Calculated properties

When TiZnNi6 (space group Cmmm) is calculated with DFT (PBEsol) (remark: without LO-TO splitting), the highest Γ-point phonon frequency is 285 1/cm. When L12 NbZn3 (space group Pm-3m) is calculated with DFT (PBEsol), the second-order elastic constant C44 is 102.5 GPa, the isotropic Poisson ratio (VRH) is 0.258, the polycrystalline longitudinal sound velocity is 5.538 km s⁻¹, the transverse sound velocity v_t of the polycrystalline aggregate is 3.163 km s⁻¹ and the Debye temperature from elastic constants is 429.1 K. We ran HSE06 hybrid DFT on Ag3VSe4 (space group P-43m) and found that its calculated band gap E_g is 1.6 eV. We ran HSE06+BSE on wolframite-type MgWO4 (space group P2/c) and found that its electron–hole binding energy of the lowest direct excitonic state is 1.067 eV, its optical gap (lowest bright exciton) is 4.032 eV and its refractive index at 589 nm including excitonic effects is 2.194. In the lab, it shows a refractive index of 2.016 (at 1064 nm, middle principal value, prisms). When CdAuSn (space group F-43m) is calculated with SevenNet-0 (machine-learned potential), the cell volume per atom is 25 A^3/atom. We ran r2SCAN meta-GGA on BaLaBS4 (space group C2/m) and found that its cell volume per atom is 25 A^3/atom. When SrInSnH (space group P3m1) is calculated with HSE06 hybrid DFT, the unit-cell edge length a is 4.669 Å, the c is 5.253 Å, the theoretical density is 5.395 g/cc and the average distance from each atom to its closest neighbor is 2.342 Å. We ran rVV10 on TlGaSSe (space group C2/m) (+3% uniaxial deformation along [100], cell otherwise fixed) and found that its strain energy per atom is 4.956 meV per atom and its uniaxial stress (+ tensile, − compressive) is 1.972 GPa. When Ba3CaS4 (space group Cmmm) is calculated with DFT (PBEsol), the cell volume per atom is 29 A^3/atom. When Zr4Cr (space group R-3m) is calculated with DFT (PBEsol), the bulk elastic modulus is 110 GPa. When Sn2HfSiO6 (space group R3) (-3% biaxial strain in the (0001) plane, other dimensions held) is calculated with sX-LDA, the calculated smallest direct gap is 3.557 eV, the strain energy per atom is 27.18 meV per atom and the half-trace of the in-plane stress tensor (compression negative) is -10.11 GPa. When LiRhSe2 (space group R3m) is calculated with PET-MAD-S 1.6+D3(BJ) (machine-learned potential), the bulk elastic modulus is 63 GPa.